Computed values

We ran r²SCAN on B2 PtAl (Pm-3m) and found that its volume is 15 Å³ per atom. We ran PET-OMat-S (machine-learned potential) on rock-salt NY (+1.6% biaxial strain in the (001) plane) and found that its volume is 15 Å³ per atom. As measured, unstrained NY (Fm-3m) has a volume of 14.50 Å³/atom (diffraction). We ran rev-vdW-DF2 on MoS₃SeSn (No. 156) and found that its volume is 21 Å³ per atom. We ran LDA on BiGeS₄Sb (No. 119) (at 4 GPa) and found that its volume is 22 Å³ per atom.